Calculated properties

r²SCAN+rVV10 run on tetragonal CaH4Zn [I-42m] finished: net spin moment = 0.00 μB per atom
DD-r²SCANH with spin-orbit coupling run on rhombohedral BClH4Tl2 [R3m] finished: calculated E_g = 4.50 eV
GGA-PBEsol run on tetragonal CuRhZr4 [I422] finished: calculated density = 7.87 g/cm³, density of states at the Fermi level = 1.19 per eV per atom
HSE06 hybrid DFT run on glaserite-type Tl2MoO4 [P-3m1] finished: calculated direct gap E_g^dir = 4.05 eV, calculated band gap with SOC = 3.66 eV
r2SCAN meta-GGA run on Zr2TcIr [Fm-3m] finished: volume per atom = 17.6 Å^3/atom
r2SCAN meta-GGA run on CuCo2S4 [Fd-3m] finished: optical transmission window width above the lowest-energy plasmon = 0.00 eV, spectral width of the hyperbolic region = 0.00 eV, CIELAB chroma C*_ab = 7, L* = 74, a* = -4, CIE 1976 colour parameter b* = 5
GGA-PBEsol run on CaCoRuAs2 [I-4m2] finished: intrinsic resistivity at 300 K = 48.0 μΩ·cm
DFT-LDA run on rhombohedral PZO [R3m] finished: volume per atom = 14.2 Å^3/atom; vs expt.: PbZrO3 (Pbam): volume = 14.25 Å³/atom (300 K, diffraction)